rhombohedral thallium arsenic selenide in R3m by r2SCAN meta-GGA -> cell volume per atom 30.1 Å3/atom [lab value: volume 28.50 Å³/atom (diffraction)]
orthorhombic PZT 50/50 in Amm2 by SevenNet-l3i5 (machine-learned potential) -> cell volume per atom 14.5 Å3/atom
tetragonal HfN7Ti6 in I4/mmm by GFN1-xTB (tight binding) -> cell volume per atom 9.3 Å3/atom
B1 indium(III) antimonide by DFT-LDA -> cell volume per atom 27.0 Å3/atom [lab value: InSb (F-43m): volume 33.85 Å³/atom (diffraction)]
cubic GePb in F-43m, ε_[111] = +1.6%, uniaxial by DFT-LDA -> cell volume per atom 31.5 Å3/atom
cubic AlFeLa2O6 in Fm-3m, at 2.5 GPa by r2SCAN meta-GGA -> cell volume per atom 11.3 Å3/atom
tetragonal lanthanum scandate in I4/mcm, at 7.5 GPa by DFT (PBEsol) -> cell volume per atom 12.4 Å3/atom [lab value: LaScO3 (Pnma) at ambient pressure: volume 13.31 Å³/atom (diffraction)]
tetragonal Ag3Ga3TaY in P-4m2, under biaxial strain of +0.5% in the (110) plane by DFT (PBEsol) -> cell volume per atom 18.0 Å3/atom